Computed values

Q: What does r2SCAN give for Ru2Zn2B in Cmcm, #63?
A: The heat of formation is -0.17 eV atom⁻¹.

Task: estimate the r2SCAN+rVV10 result for AgCuIn2Se4 in I-4, #82.
Answer: heat of formation -0.51 eV atom⁻¹

Task: estimate the r2SCAN result for Ba2Ta5O9 in P4/mmm, #123.
Answer: heat of formation -2.83 eV atom⁻¹

Q: What does r2SCAN+U+rVV10 give for Mn2GeI6 in P-31m, #162?
A: The heat of formation is -0.67 eV atom⁻¹.

Task: estimate the r2SCAN+rVV10 result for RhPdB in Fdd2.
Answer: heat of formation -0.35 eV atom⁻¹

Task: estimate the r2SCAN+rVV10 result for In2Ti2O7 in C2/m.
Answer: heat of formation -2.66 eV atom⁻¹

Q: What does r2SCAN give for Sr4Zn3Ge in Pmm2, #25?
A: The heat of formation is -0.34 eV atom⁻¹.

Task: estimate the r2SCAN result for Ru5Rh3 in Pmm2, #25.
Answer: heat of formation 0.00 eV atom⁻¹

Task: estimate the r2SCAN result for HoGa2 in P6/mmm, #191.
Answer: heat of formation -0.75 eV atom⁻¹

Q: What does r2SCAN+rVV10 give for Si2Te in I-42m, #121?
A: The heat of formation is 0.07 eV atom⁻¹.

Task: estimate the r2SCAN+rVV10 result for Li2Tl2GeTe4 in Fmm2.
Answer: heat of formation -0.54 eV atom⁻¹

Q: What does HSE06+D3 give for Y12In11GaS36 in Pm?
A: The heat of formation is -1.49 eV atom⁻¹.

Task: estimate the r2SCAN result for Ti3WMo2B4 in Pm, #6.
Answer: heat of formation -0.70 eV atom⁻¹

Task: estimate the r2SCAN+D4 result for ZrBr in R-3m, #166.
Answer: heat of formation -1.18 eV atom⁻¹

Q: What does r2SCAN give for YZr15Si16 in Cm, #8?
A: The heat of formation is -0.96 eV atom⁻¹.

Q: What does r2SCAN give for Cd2SnSiP4 in I-4?
A: The heat of formation is -0.23 eV atom⁻¹.

Q: What does r2SCAN give for CaMg8Zn15S24 in P1, #1?
A: The heat of formation is -1.24 eV atom⁻¹.

Task: estimate the r2SCAN result for NaPd6Sn4 in P-6m2.
Answer: heat of formation -0.49 eV atom⁻¹

Task: estimate the r2SCAN+rVV10 result for Ba2Ag2Te3 in R-3m, #166.
Answer: heat of formation -1.23 eV atom⁻¹

Task: estimate the r2SCAN result for LuTaRu2 in Fm-3m.
Answer: heat of formation -0.54 eV atom⁻¹

Task: estimate the r2SCAN+rVV10 result for NiAs-type VP in P63/mmc.
Answer: heat of formation -0.93 eV atom⁻¹
As measured, VP (P63/mmc) has a formation enthalpy of -255.2 kJ/mol (298 K).

Q: What does r2SCAN give for Cu7GaAl4 in C2/m, #12?
A: The heat of formation is -0.16 eV atom⁻¹.

Q: What does r2SCAN+rVV10 give for CsAuI2Br in I4/mmm, #139?
A: The heat of formation is -0.89 eV atom⁻¹.

Q: What does r2SCAN give for CaTiF5 in C2/c, #15?
A: The heat of formation is -3.90 eV atom⁻¹.

Q: What does r2SCAN give for MnRuSn4 in I422, #97?
A: The heat of formation is -0.07 eV atom⁻¹.

Q: What does r2SCAN give for B2 RuAl?
A: The heat of formation is -0.71 eV atom⁻¹.
Experiment gives it a formation enthalpy of -109 kJ/mol (calorimetry).

Q: What does r2SCAN+rVV10 give for In4SeS5 in Pmmn, #59?
A: The heat of formation is -0.69 eV atom⁻¹.

Task: estimate the r2SCAN result for HfZn in Pm-3m, #221.
Answer: heat of formation -0.24 eV atom⁻¹

Q: What does r2SCAN give for Sc3Te4 in I4/mmm, #139?
A: The heat of formation is -1.37 eV atom⁻¹.

Q: What does r2SCAN+rVV10 give for Na2Pb3S4 in R-3m, #166?
A: The heat of formation is -0.85 eV atom⁻¹.

Task: estimate the r2SCAN+rVV10 result for BiAlTeO6 in P312, #149.
Answer: heat of formation -1.90 eV atom⁻¹

Task: estimate the r2SCAN+rVV10 result for CdGa2Te3 in P1 (no spin).
Answer: heat of formation -0.23 eV atom⁻¹